DFT results

Ga₂AlBAs₄ (010) surface (Cm, monoclinic), film thickness 7.7 Å by GGA-PBEsol -> calculated smallest direct gap 1.101 eV
Sr₂In₂O₅ (100) surface (C2/m, monoclinic), film thickness 14.4 Å by r2SCAN+rVV10 -> calculated smallest direct gap 2.294 eV
thallium oxychloride (Pmmn, orthorhombic), nanosheet, layer count 3 by HSEsol -> calculated smallest direct gap 2.386 eV
Mg2TaN3 (Cmc21), (100) surface, 5.1 Å film by HSE06 -> calculated smallest direct gap 3.596 eV
In3Al2Sb5 (R3m), (11-20) surface, 6.8 Å film by HSE06 -> calculated smallest direct gap 0.945 eV
SrOs2O6 (P-31m), (10-11) surface, 3.4 Å film by r2SCAN+D3(BJ) -> calculated smallest direct gap 0.203 eV
PbSnTe₂ (Amm2, orthorhombic), nanosheet, layer count 2 by HSE06@PBE -> calculated smallest direct gap 0.951 eV
PbClBr (110) surface (Pnma, orthorhombic), film thickness 5.9 Å by HSE06 -> calculated smallest direct gap 4.438 eV
Pb₂SnSTe₂ (112̄0) surface (P3m1, trigonal), film thickness 4.4 Å by r²SCAN -> calculated smallest direct gap 1.688 eV
Cs₂RbScF₆ (110) surface (Fm3̄m, cubic), film thickness 13.2 Å by HISS+SOC -> calculated smallest direct gap 8.166 eV
GeAs2 (Pbam), sheet, 1 layer by PBEsol+D3(BJ) -> calculated smallest direct gap 1.187 eV [measured: bulk GeAs2 (Pbam): band gap = 1.06 eV]
half-Heusler ScNiBi (110) surface, film thickness 4.4 Å by HSE06 -> calculated smallest direct gap 0.795 eV